| compound | space group | case | functional | remark | result | expt. |
|---|---|---|---|---|---|---|
| CeB4 | P4/mbm | no spin | DFT-r2SCAN | - | shear modulus 176 GPa; Young's modulus 401 GPa | - |
| TiScRbO4 | P2_1/m | - | r2SCAN+rVV10 | - | formation energy per atom -3.27 eV per atom | - |
| Rb2HfF6 (rubidium hexafluorohafnate) | P-3m1 | - | PBE0 | - | formation energy per atom -3.58 eV per atom | - |
| Pr4Mn3GeO12 | P-1 | - | DFT-HSE06 | 4f levels left out | calculated direct gap Eg^dir 1.91 eV | - |
| Al4In8Ag3Pt3 | P4/mmm | - | DFT-r2SCAN | - | mass density 8.43 g/cm^3; cohesive energy per atom 3.71 eV per atom; DOS(EF) 0.369 per eV per atom | - |
| CrRhSbO6 | P42nm | - | r2SCAN+U | - | formation energy per atom -1.66 eV per atom | - |
| RhPtF8 | C2 | - | DFT-r2SCAN | the magnetic order is undecided | maximum atomic magnetic moment μ_max 0.48 μ_B; magnetization 0.00 T; energy change from FM to the most stable non-FM ordering -0.3 meV per magnetic atom | - |
| K4SeBr2 | R-3m | - | G₀W₀@r2SCAN | - | calculated minimum direct gap minus fundamental gap from G0W0, excluding exciton binding 0.11 eV | - |
| rock-salt germanium arsenide | - | - | r2SCAN+D4 | - | mass density 6.40 g/cm^3; energy relative to the most stable decomposition products 186 meV/atom; DOS(EF) 0.29 per eV per atom | GeAs (tetragonal high-pressure phase (distorted NaCl), quenched, I4mm): density = 6.1 g/cm³ (X-ray density) |
| FeMnAs | Pnma | - | DFT-PBE | - | magnetic moment per atom 1.26 Bohr magnetons per atom | - |
| FeZnF4 | Cmmm | - | r2SCAN+U | - | mass density 4.60 g/cm^3; energy relative to the most stable decomposition products 7 meV/atom | - |
| AgBiI4 (silver bismuth tetraiodide) | P2/m | - | HSE06+D3 | - | magnetic moment per atom 0.00 Bohr magnetons per atom | - |
| Cr2SiO5 | C2/c | - | r2SCAN+U | - | magnetic moment per atom 0.00 Bohr magnetons per atom | - |
| AuRbS3 | C2/c | - | G₀W₀@r2SCAN (with r2SCAN's spin-orbit coupling added) | - | smallest direct bandgap in single-shot GW (G₀W₀) with spin–orbit effects 3.49 eV; calculated G₀W₀+SOC gap difference Eg(direct) − Eg(fundamental) 0.19 eV | - |
| BaGa2GeSe6 | P1 | - | DFT-HSE06 | - | calculated direct gap Eg^dir 2.87 eV | BaGa2GeSe6 (alloy, R3): band gap = 2.22 eV |
| InHg6Gd | P6_3/mmc | - | DFT-r2SCAN | - | mass density 12.20 g/cm^3; energy relative to the most stable decomposition products 63 meV/atom; cohesive energy per atom 1.31 eV per atom; DOS(EF) 0.58 per eV per atom | - |
| Sn3ZnCa5 | P6_3/mcm | - | DFT-r2SCAN | - | cell volume per atom 28.9 A^3/atom | - |
| Ni2SiO4 (nickel orthosilicate) | Fd-3m | - | r2SCAN+U+rVV10 | - | maximum atomic magnetic moment μ_max 1.70 μ_B; magnetization 0.00 T; energy change from FM to the most stable non-FM ordering -2 meV per magnetic atom | Ni2SiO4 (Pnma): ordered moment = 2.08 μB (for Ni, the larger of two sites' moments, at 2 K, by neutron diffraction, on a powder) |
| Ra2OI2 | Cm | - | r2SCAN+rVV10 | - | magnetic moment per atom 0.00 Bohr magnetons per atom | - |
| AlMoO4H2 | Fdd2 | - | a study of an altermagnet's splitting in HSE06 (with r2SCAN's k-mesh correction) | - | average altermagnetic splitting ⟨ΔE⟩ from HSE06 0.025 eV | - |
| Ca2BeB2O6 | C2 | - | r2SCAN+rVV10 | - | K0 84 GPa | - |
| TcFeBa2O6 | P6_3mc | - | DFT-r2SCAN | - | formation energy per atom -2.35 eV per atom | - |
| La2O2S | Pnnm | - | DFT-r2SCAN | - | formation energy per atom -3.38 eV per atom | La2O2S (P-3m1): formation enthalpy = -1724 kJ/mol (powder, average of compiled experimental values) |
| NaHf2VF11 | C2/m | - | DFT-PBE | - | magnetic moment per atom 0.00 Bohr magnetons per atom | - |